When gamma-titanium monoaluminide (under biaxial strain of -3% in the (001) plane) is calculated with GGA-PBEsol (remark: doubtful), the energy relative to the unstrained cell is 14.98 meV/atom. Measurements on MoC (hexagonal) find a Poisson's ratio of 0.204. Measurements on MoC (phase not stated) find a Debye temperature of 620 K. We ran PET-OMAD-S (machine-learned potential) on γ-molybdenum monocarbide and found that its elastic constant C44 is 210.7 GPa, its Poisson's ratio (Hill average) is 0.231, its longitudinal speed of sound in a polycrystal is 8.293 km/s, its transverse speed of sound in a polycrystal is 4.905 km/s and its elastic Debye temperature is 746.9 K. We ran GGA-PBEsol on antifluorite disodium selenide (under biaxial strain of +2% in the (001) plane) and found that its shear modulus (Hill average) is 14.68 GPa, its Young's modulus (Hill average) is 36.13 GPa, its energy relative to the unstrained cell is 3.206 meV/atom, its mean in-plane stress, positive in tension is 0.978 GPa and its Poisson's ratio (Hill average) is 0.230. We ran r²SCAN on AlB2-type hafnium diboride (P = 7.5 GPa) (remark: without LO-TO splitting) and found that its highest zone-center phonon frequency is 845 cm-1. In experiments on ZnCu (Pm-3m), the formation enthalpy is -24.1 kJ/mol (ordered). When beta-brass (ZnCu) [Pm-3m] is calculated with revTPSS, the formation energy is -0.11 eV/atom. We ran DFT-LDA on ScGaN2 [R-3m] and found that its calculated smallest direct gap is 2.788 eV. In the lab, NbN (Fm-3m) shows a plasma energy of 9.15 eV (film, Drude-Lorentz fit to a published dielectric function). We ran GGA-PBEsol on WC-type niobium(III) nitride (+2% [11-20] uniaxial strain, lateral dimensions fixed) and found that its density of states within about 0.2 eV of the Fermi level is 0.118 states/eV per atom, its Drude plasma energy (mean over directions) is 1.698 eV, its resistivity times mean free path, ρλ (mean over directions) is 58.05 10⁻¹⁶ Ω m², its energy relative to the unstrained cell is 7.831 meV/atom and its uniaxial stress, positive in tension is 11.40 GPa. When NiAg [I41/amd] is calculated with PET-OMat-S (machine-learned potential) (remark: without LO-TO splitting), the highest zone-center phonon frequency is 219 cm-1. Experiment gives unstrained GeO2 (rutile, P42/mnm) an optical gap of 5.35 eV (direct-allowed transition). When rutile germanium(IV) oxide [P4<sub>2</sub>/mnm] (under biaxial strain of +0.5% in the (001) plane) is calculated with GW (G0W0@PBEsol), the calculated band gap is 3.59 eV. Experiment gives Be (P63/mmc) a volume of 8.11 Å³/atom (diffraction). When beryllium [P6<sub>3</sub>/mmc] is calculated with PW91, the volume is 7.9 Å³/atom. When CaAl2Si2-type Mg<sub>2</sub>BaAs<sub>2</sub> is calculated with GGA-PBEsol, the lowest optical phonon at the zone centre (negative if imaginary) is 91.93 cm⁻¹, the mean lattice thermal conductivity at 300 K is 5.813 W/(m K), the lattice thermal conductivity across the c axis at 300 K is 6.215 W/(m K), the lattice thermal conductivity along the c axis at 300 K is 5.008 W/(m K) and the mean lattice thermal conductivity at 300 K with a single isotope of each element is 5.883 W/(m K). Experimentally, YPO4 (I41/amd) has an optical gap of 8.55 eV (powder, 7 K, exciton peak in VUV luminescence excitation spectrum). When xenotime YPO4 [I41/amd] is calculated with HSE06@PBE, the calculated band gap is 8.09 eV.